Calculations on TaPt (space group P4/nmm) with PET-OMAD-S (machine-learned potential) yield a volume of 16 Å³ per atom.
Calculations on AlP (space group P$\bar{6}$m2) with BLYP yield a formation energy of -0.2 eV per atom. Experimentally, AlP (zincblende, F-43m) has a formation enthalpy of -0.8519 eV/atom (298.15 K).
Calculations on In3GaTe2Se2 (space group R3m) with HSE06+D3(BJ) yield a calculated smallest direct gap of 0.524 eV and a hole mass (harmonic mean over directions) of 0.187 m_e.
With DFT-PBEsol, we obtain for KAuBr$_2$ (space group P6$_3$/mmc) a volume of 44 Å³ per atom.
Calculations on BiAsSe (space group C2/m) (under an applied pressure of 0.5 GPa) with rVV10 (remark: without LO-TO splitting) yield a highest zone-center phonon of 203 cm⁻¹.
With hybrid DFT (HSE06), we obtain for SrPbHf$_2$O$_6$ (space group Imm2) ([001] axis strained uniaxially by +2%) a calculated band gap of 4.6 eV.
Calculations on merenskyite (PdTe$_2$) ([0001] axis strained uniaxially by -0.75%) with TM yield a volume of 24 Å³ per atom. In experiments on unstrained PdTe2 (P-3m1), the volume is 23.90 Å³/atom (113 K, diffraction).
Calculations on CdIn$_4$P$_4$Se (space group R3m) (keeping the CdGa$_4$P$_4$Se lattice) with DFT (r2SCAN) yield a lowest optical phonon at the zone centre (negative if imaginary) of -27.96 cm⁻¹, a mean electronic relative permittivity of 8.240 and a long-wavelength refractive index (mean over directions) of 2.870.
With r2SCAN+D3(BJ)-ATM, we obtain for Ba$_3$SiSeS$_3$O (space group R3m) a mean electronic relative permittivity of 4.336, a long-wavelength refractive index (mean over directions) of 2.082 and a birefringence (extraordinary less ordinary index) of -0.157.
With TM, we obtain for Mg$_2$Zn$_3$S$_5$ (space group I$\bar{4}$m2) (remark: doubtful: it includes the strain energy of another functional's geometry) a formation energy of -1.0 eV per atom.
Calculations on InAlN2 (space group P3m1) (+0.8% uniaxial strain along [1-100]) with TASK yield a calculated band gap of 1.9 eV. In experiments on Al0.5In0.5N (alloy, wurtzite, P63mc), the optical gap is 2.56 eV (film, sputtered on sapphire, degenerate n-type 10^20-10^21 cm-3, Burstein-Moss shifted).
With DFT-PBEsol, we obtain for Li2ZnGeSe4 (space group I-42m) a volume of 23 Å³ per atom. As measured, Li2ZnGeSe4 (Pc) has a volume of 23.15 Å³/atom (296 K, diffraction).
With hybrid DFT (HSE06), we obtain for Mg$_3$BeSeTe$_3$ (space group Pmm2) a lowest optical phonon at the zone centre (negative if imaginary) of 54.62 cm⁻¹.
With DFT (LDA), we obtain for SrAuAg (space group P-6m2) a volume of 24 Å³ per atom.
Calculations on CsKSbH (space group P3m1) with DFT (LDA) (remark: without LO-TO splitting) yield a highest zone-center phonon of 1531 cm⁻¹.
Calculations on normal spinel Mg$_2$TiO$_4$ with PBEsol+DMFT yield a largest lasting moment of a d shell in the paramagnet of 0.000 μB and a largest instantaneous moment of a d shell of 1.193 μB.